Calculated properties

trigonal Pt3Ag2 (space group P-3m1), Zn-on-Pt substitution (next to 3 Ag and 9 Pt), 1 in 21 by r²SCAN → lattice constant a 2.771 Å, lattice constant c 11.91 Å, mean distance from the doped site to its 12 nearest neighbours 2.806 Å, change in volume per atom -0.244 %
(100)-oriented tetragonal CdSn4Te5 surface (space group I4/m), 4.9 Å film by r²SCAN → work function 4.20 eV
(110)-oriented cubic MgMnAu2 surface (space group Fm-3m), 4.5 Å film by r2SCAN+rVV10 (remark: doubtful: it includes the strain energy of another functional's geometry) → surface energy 1.22 J/m²
(010)-oriented orthorhombic Y6Rh5Pd surface (space group Cmmm), 21.5 Å film by HISS → density of states within about 0.2 eV of the Fermi level 0.445 states/eV per atom
(10-10)-oriented trigonal BaV2CoO8 surface (space group P-3), 13.4 Å film by r²SCAN → ionization energy 7.28 eV
orthorhombic InGa7Sb8 (space group Pmm2), neutral Sb monovacancy (site 6 of 6), 32-atom cell, from the pure elements by r2SCAN+D3(BJ) → formation energy 3.31 eV
(100)-oriented monoclinic W5Mo4 surface (space group C2/m), 18.9 Å film by r²SCAN → density of states within about 0.2 eV of the Fermi level 0.771 states/eV per atom
Sr2La2CoTe2O12 (space group R-3) by MACE-MPA-0 (machine-learned potential) → shear modulus (Hill average) 45.24 GPa, Young's modulus (Hill average) 118.0 GPa, elastic constant C11 189.8 GPa, elastic constant C12 91.79 GPa, elastic constant C13 54.50 GPa, elastic constant C33 144.9 GPa
monoclinic Sn3S4Te2 (space group C2/m) by r2SCAN+D3(BJ) → volume 27.3 Å³ per atom
W4Ru6NiPt (space group P1) by r2SCAN+rVV10 → volume 14.2 Å³ per atom
orthorhombic Ta4Nb2Mo (space group Cmmm) by r2SCAN+SOC → density of states within about 0.4 eV of the Fermi level 0.886 states/eV per atom, energy of mixing from Ta4Nb3 and Ta4Mo3 in the P6/mmm structure -6.923 meV/atom
In5GaAs4Sb2 (space group P3m1), Si substituting for As (site 1 of 4), 1 in 12 by GGA-PBEsol → substitution energy 1.24 eV
orthorhombic Pt2NiCu5 (space group Pbam), neutral antisite Pt on the Ni sublattice, 32-atom cell by GGA-PBEsol → density of states within about 0.4 eV of the Fermi level 0.743 states/eV per atom
hexagonal Sc10Sb3As3 (space group P-62m), Ga-on-As substitution, 1 in 6 by GGA-PBEsol → substitution energy 1.29 eV
GaAl4PAs4 (space group Cm) by r²SCAN → lattice constant a 6.898 Å, lattice constant b 19.92 Å, lattice constant c 3.983 Å
hexagonal MgAlB4 (space group P6/mmm) by GGA-PBEsol → density of states within about 0.4 eV of the Fermi level 0.121 states/eV per atom
tetragonal BaMg3La2 (space group P4/mmm) by PET-MAD-S 1.6 (machine-learned potential) → formation energy -0.10 eV per atom
YbAuIn2 (space group Cmcm) by r²SCAN → lattice constant a 4.550 Å, lattice constant c 7.570 Å, density 10.74 g/cm³, mean distance to the nearest neighbour 2.888 Å, mean distance from Au to its 9 nearest neighbours 2.958 Å; vs observed: a = 4.559, b = 10.764, c = 7.552 Å (diffraction, on the paper's own axes)
(010)-oriented monoclinic HfMoSb4 surface (space group Cm), 3.6 Å film by HSE (remark: doubtful: it includes the strain energy of another functional's geometry) → surface energy 1.03 J/m²
(100)-oriented tetragonal Cs2ZnSnTe4 surface (space group I-42m), 18.0 Å film by HSE12s+SOC → computed smallest direct gap 1.617 eV
InGaNAs (space group Cm), (010) surface, 5.5 Å film by r2SCAN+rVV10 → ionization energy 5.00 eV
monoclinic Sr3Ir2Ga4 (space group C2/m) by PET-OMat-S (machine-learned potential) → lowest optical phonon at the zone centre (negative if imaginary) 46.76 cm⁻¹
cubic FeSeS (space group P213), neutral Se monovacancy, 24-atom cell, from the pure elements by SevenNet-0 (machine-learned potential) → formation energy 2.51 eV
AuCuIn4 (space group P4/mmm), neutral Cu vacancy, 24-atom cell by r²SCAN → density of states within about 0.4 eV of the Fermi level 0.335 states/eV per atom